In experiments on Ir (Fm-3m), the product of resistivity and mean free path is 3.8 10⁻¹⁶ Ω m² (film, 295 K, by Fuchs' model, Fuchs-Sondheimer fit of resistivity against thickness).
Q: What does r²SCAN+rVV10 give for face-centered cubic Ir (uniaxial strain ε = +1.6% along [110])?
A: The density of states within about 0.2 eV of the Fermi level is 0.901 states/eV per atom, the mean Fermi velocity is 7.955 10⁵ m/s, the Drude plasma energy (mean over directions) is 10.66 eV, the resistivity times mean free path, ρλ (mean over directions) is 3.744 10⁻¹⁶ Ω m², the energy relative to the unstrained cell is 6.519 meV/atom and the uniaxial stress, positive in tension is 9.135 GPa.

In experiments on In0.25Ga0.75As (alloy, F-43m), the band gap is 1.18 eV (film, strained on GaAs, optical measurement).
Q: What does HISS give for InGa3As4 in Pmm2 (-0.5% biaxial strain in the (010) plane)?
A: The computed band gap is 1.5 eV.

Task: estimate the MACE-MPA-0+D3(BJ) (machine-learned potential) result for LiYTe2 in I4_1/amd, no. 141.
Answer: formation energy -1.3 eV/atom

Task: estimate the EV93 result for RbLaAu2Br6 in R3, no. 146 (remark: doubtful).
Answer: hole mass (harmonic mean over directions) 0.929 m_e